Calculated properties

LDA gives hafnium nitride (HfN) (No. 194) (-3% (0001) biaxial strain, out-of-plane dimension fixed) an electronic density of states near the Fermi level (within about 0.2 eV) of 0.268 states/eV per atom.
PET-OMAD-S (machine-learned potential) predicts that a sheet of InSbSTe2 has a formation energy of -0.2 eV/atom.
LDA predicts that ordered Cs0.5Li0.5NbS3 (No. 155) has a formation energy of -1.0 eV/atom.
MACE-MPA-0 (machine-learned potential) gives indium gold antimonide (InAuSb2) (No. 156) a lowest ω_opt(Γ) (< 0 if imaginary) of 12.51 cm-1.
PET-OMat-S (machine-learned potential) gives fcc Co (ε_[110] = -1.5%, uniaxial) an atomic volume of 11 Å³ per atom. As measured, unstrained Co (Fm-3m) has a volume of 11.17 Å³/atom (diffraction).
RPBE predicts that SnSSe (No. 74) has a theoretical energy band gap of 0.5 eV. Experimentally, SnSSe (alloy, P-3m1) has a band gap of 1.59 eV (nanostructure, diffuse reflectance).
PET-OMAD-S+D3(BJ) (machine-learned potential) gives ordered AlSe0.75S0.25 (No. 156) a formation energy of -0.7 eV/atom.
PBEsol predicts that SnSi2Ge3 (No. 44) (-2.4% (001) biaxial strain) has a first-shell Sn bond distance (max.) of 2.616 Å and a strain perpendicular to the (001) plane of 1.907 %.